Calculated properties

With r2SCAN+rVV10, we obtain for aluminum oxychloride (Pmmn) an average volume per atom of 14.6 Å3/atom. When AlOCl (Pmmn) is measured, the volume is 16.71 Å³/atom (diffraction).
With GGA-PBEsol, we obtain for KCsAl2Si2 (P4mm) an average volume per atom of 27.0 Å3/atom.
Calculations on As2OS2 (P1) with rVV10 yield an average volume per atom of 21.1 Å3/atom.
Calculations on Ag2SbAlTe4 (I-4) with BEEF-vdW yield an average volume per atom of 35.7 Å3/atom.
Calculations on CaAgSeCl (R-3m) with HSE06+D3 yield an average volume per atom of 24.7 Å3/atom.
With vdW-DF3-opt2, we obtain for Cu2O (Cmcm) an average volume per atom of 13.0 Å3/atom. Measurements on Cu2O (Pn-3m) find a volume of 12.97 Å³/atom (diffraction).
Calculations on NiAl5 (C2/m) with r2SCAN+rVV10 yield an average volume per atom of 14.4 Å3/atom.
Calculations on SnPb3C2Ge2 (Pmm2) (biaxially strained by -1.6% in the (001) plane) with r2SCAN+SOC yield an average volume per atom of 23.7 Å3/atom.
With GGA-PBEsol, we obtain for K2TeSOF4 (Cm) an average volume per atom of 20.4 Å3/atom.
With GGA-PBEsol, we obtain for NbRu (Cmmm) an average volume per atom of 15.5 Å3/atom. In the lab, NbRu (P4/mmm) shows a volume of 15.21 Å³/atom (diffraction).
Calculations on TaMo3 (Cmcm) with EAM (force field) yield an average volume per atom of 16.1 Å3/atom.
With AM05, we obtain for Ca3Cu2 (Immm) an average volume per atom of 26.5 Å3/atom.
With r²SCAN, we obtain for Sc2InN3 (Immm) an average volume per atom of 11.9 Å3/atom.
With GFN1-xTB (tight binding), we obtain for W7Cu (C2/m) an average volume per atom of 16.8 Å3/atom.
Calculations on ZrIr2SSe5 (Cm) (at a pressure of 4.5 GPa) with r2SCAN+rVV10 yield an average volume per atom of 19.6 Å3/atom.
With PET-OMAD-S (machine-learned potential), we obtain for MgCdSe2 (P-4m2) an average volume per atom of 27.1 Å3/atom.
Calculations on Zn3HgS3Se (Amm2) with r2SCAN0 yield an average volume per atom of 21.7 Å3/atom.
With PBEsol+D3, we obtain for Rb2CsKAg4Te4 (C2/m) an average volume per atom of 32.8 Å3/atom.
With MS2, we obtain for KSrCO3F (P-6m2) an average volume per atom of 16.1 Å3/atom. Experiment gives KSrCO3F (P-6m2) a volume of 16.07 Å³/atom (293 K, diffraction).
Calculations on Ge3Si2C (P3m1) (biaxially strained by +1% in the (10-10) plane) with SevenNet-0 (machine-learned potential) yield an average volume per atom of 18.2 Å3/atom.
Calculations on ZnGaAsS (R3m) with GGA-PBEsol yield an average volume per atom of 21.0 Å3/atom.
With r2SCAN+D4, we obtain for CuGaBr4 (C2) an average volume per atom of 28.5 Å3/atom.
Calculations on Ag2GaAlS4 (I-4) with PBEsol+D3 yield an average volume per atom of 20.6 Å3/atom.
Calculations on Rb4HCl2Br (P2/m) with vdW-DF3-opt1 yield an average volume per atom of 34.2 Å3/atom.
With HSE, we obtain for Ti2Ir3Al (P4/mmm) an average volume per atom of 14.3 Å3/atom.
With MACE-MPA-0 (machine-learned potential), we obtain for CdZn7Se2Te6 (Pmm2) (biaxially strained by +0.8% in the (010) plane) an average volume per atom of 29.4 Å3/atom.
With r²SCAN, we obtain for Ca4MgTe5 (Immm) an average volume per atom of 31.3 Å3/atom.
With GGA-PBEsol, we obtain for Cd2SiTe4 (I-42m) an average volume per atom of 33.3 Å3/atom.
With TM, we obtain for V10InGa (C2/m) (remark: doubtful: the cell isn't fully relaxed) an average volume per atom of 13.9 Å3/atom.
With r²SCAN, we obtain for LiScAuIn (F-43m) an average volume per atom of 18.0 Å3/atom.
Calculations on AlGa2P2Sb (Imm2) with PET-OMat-S (machine-learned potential) yield an average volume per atom of 23.7 Å3/atom.
With PET-MAD-S 1.6 (machine-learned potential), we obtain for RbSnSe2F (P2_1/m) an average volume per atom of 26.6 Å3/atom.